Simulation summary

Formula & Symmetry & Case & expt. & Theory & Remark & Result \\
\hline
LaPdSi & P63/mmc, No. 194 & - & - & r²SCAN+rVV10+SOC & - & volume 22.3 Å³/atom \\
B20 cobalt monosilicide & - & rhodium substitutional on silicon (RhSi), 1 in 16 & - & DFT-r2SCAN & - & substitution energy 2.46 eV \\
AuAsO4 & I-4, No. 82 & neutral arsenic vacancy defect (VAs), 48-atom cell & - & TASK & - & calculated widest gap near the Fermi level 0.875 eV; calculated gap between filled and empty levels 0.000 eV \\
Zr4N5 & C2/m, No. 12 & (001) surface, 20.4 Å film & - & DFT-HSE06 & - & calculated band gap 0.00 eV \\
Nb2CoPtGe2 & Pmc21, No. 26 & - & - & DFT-PBEsol & - & volume 14.7 Å³/atom \\
SrIn5 & F-43m & Ag substituting for In (6-fold site), 1 in 20 & - & DFT-r2SCAN & doubtful & density of states within about 0.4 eV of the Fermi level 0.459 states/eV per atom \\
indium monotelluride (InTe) & R-3m, No. 166 & nanosheet, 1 layer & - & HSE06+BSE & - & binding energy of the lowest direct exciton 0.430 eV \\
Fr2ZnF4 & I4/mmm, No. 139 & sulfur substitutional on fluorine (SF) (next to 1 Zn), 1 in 20 & - & DFT-HSE06 & doubtful: it includes the strain energy of another functional's geometry & substitution energy 5.53 eV \\
ZrS2I2 & C2/m, No. 12 & nanosheet, 1 layer & - & TASK & - & calculated band gap 2.17 eV \\
AlGa5Si6P6 & Cm, No. 8 & - & - & PET-OMat-S (machine-learned potential) & - & formation energy -0.28 eV/atom \\
bismuth dioxide (BiO2) & C2/c, No. 15 & (001) surface, 14.6 Å film & bulk BiO2 (C2/c): optical gap = 2.0 eV (at an unstated temperature) & PBEsol+D3(BJ) & - & calculated band gap 0.00 eV \\
In7GaP5As3 & P3m1, No. 156 & neutral indium vacancy defect (VIn) (site 1 of 7), 48-atom cell, from the pure elements & - & r²SCAN+SOC & doubtful: it includes the strain energy of another functional's geometry & formation energy 4.42 eV \\